compound, symmetry, system, method, result, expt.
Li2PdH3, I4/mmm, -, r2SCAN, theoretical band gap E_g 0.0 eV, -
CsCd2As2, I4/mmm, -, "r²SCAN, from the Fermi surface", average Drude plasma frequency 2.72 eV, -
NaBiTe2, R-3m, -, r²SCAN+rVV10, V/N 32 Å3/atom, -
TlSbP2S6, P21, -, r²SCAN+rVV10, net magnetic moment μ 0.0 μ_B/atom, -
ZrSeS, P21/m, -, HSE06, theoretical band gap E_g 1.3 eV, "ZrSeS (alloy, P-3m1): band gap 1.32 eV (optical absorption)"
TlTiTaSe4, P3m1, -, PBEsol, electron-phonon resistivity at 300 K 101 μΩ-cm, -
Hg3Se2Cl2, I213, -, r2SCAN, static dielectric constant 17, -
LaPdH4, Cmcm, -, PBEsol, V/N 10 Å3/atom, -
WMoTe4, P-6m2, -, r2SCAN, maximum eigenvalue of the hole effective-mass tensor 1.56 m0; energy separation to the next band at the valence band maximum 0.29 eV; minimum CB to CB+1 separation ΔE_min around the CBM 0.50 eV; minimum energy spacing between the highest and second-highest valence bands near the band edge 0.14 eV; larger of the average electron and hole effective masses in r2SCAN 0.77 m0; contrast in directionality between electrons and holes from r²SCAN 2.6, -
K3Si3B2O10Cl, P1, gap: G0W0, "the Bethe-Salpeter equation (on r²SCAN's bands, from G0W0's gap)", theoretical lowest dipole-allowed excitonic transition energy (using the G_0W_0 gap) 7.68 eV, -
K2GeF6, P-3m1, -, HSE06, theoretical direct gap E_g^dir 8.85 eV, -
TbOI, P4/nmm, -, r²SCAN+rVV10, V/N 24 Å3/atom, -
calcium oxide, -, -, evGW0 from r²SCAN, minimum direct band gap (evGW0) 7.28 eV, "smallest direct gap 6.88 eV (NaCl type, single crystal, 2 K, direct gap at X point)"
Rb2Sr(TeO3)2, P-3, -, r2SCAN, frequency of the highest optical mode at q = 0 neglecting LO–TO splitting 810 1/cm; frequency ω of the phonon with the highest infrared intensity 733 1/cm; fraction of the total IR intensity in the strongest line 60 %; integrated intensity of the strongest infrared band 2336 km/mol per formula unit; total IR intensity per unit volume 14.35 km/mol per Å³, -
MgIr2Al, Fm-3m, -, r2SCAN, compression modulus 209 GPa, -
beta-vanadium pentoxide, -, -, "r²SCAN, of the electrons alone, at long wavelengths", birefringence magnitude 0.634; refr. index 2.472, V2O5 (Pmmn): refractive index 2.42
WS4, Cm, -, r²SCAN+rVV10, ρ_calc 5.00 g cm⁻³; energy above the convex hull of competing phases 47 meV atom⁻¹; cohesion energy 4.64 eV/atom, -
Sc4N3S, P63/mmc, -, r2SCAN, formation energy from the elements -2.1 eV/atom, -
RuOsBeO, Pmc21, -, r2SCAN, V/N 10 Å3/atom, -
Cu6Sb, P4/mmm, -, r2SCAN, formation energy from the elements 0.1 eV/atom, -
Mo2Se3S, P3m1, "gap: HSE06, wavelength: 589, thickness: 500", r²SCAN+rVV10, theoretical Kane energy E_P of the lowest direct interband transition 0.09 eV, -
A15 Nb3Te, -, -, linear response in PBEsol, electron-phonon coupling strength 0.57, -
ZrZnGe, I4/mmm, -, r2SCAN, V/N 17 Å3/atom, -
PbHgO2, R-3m, -, optB86b-vdW, formation energy from the elements -0.8 eV/atom, -
NaNbSe2, P63/mmc, -, optB86b-vdW, V/N 20 Å3/atom, volume 20.10 Å³/atom (diffraction)
Li2CaSnS4, I-42m, -, "r²SCAN, of the electrons alone, at long wavelengths", refr. index 2.195; birefringence magnitude 0.042, -
Au2Cd2In, P-3m1, no spin, r2SCAN, formation energy from the elements -0.2 eV/atom, -
Mn3As2, P42/nmc, -, r²SCAN+rVV10, conduction-band effective mass 2.24 m0, -
RbMnSb, P4/nmm, -, r2SCAN, max. atomic moment 4.30 μB; magnetisation μ_0M 0.00 T; ferromagnetic stabilization energy relative to the lowest competing magnetic order -245 meV per magnetic atom, "ordered moment 4.22 μB (for Mn, at 9.9 K, by neutron diffraction)"
Ti2AlC MAX phase, -, -, PBEsol, formation energy from the elements -0.8 eV/atom, -
Li3(CN2)(OCN), R3m, -, HSE06, net magnetic moment μ 0.0 μ_B/atom, -
La3Ru2Ge3, Cmcm, -, r2SCAN, net magnetic moment μ 0.0 μ_B/atom, -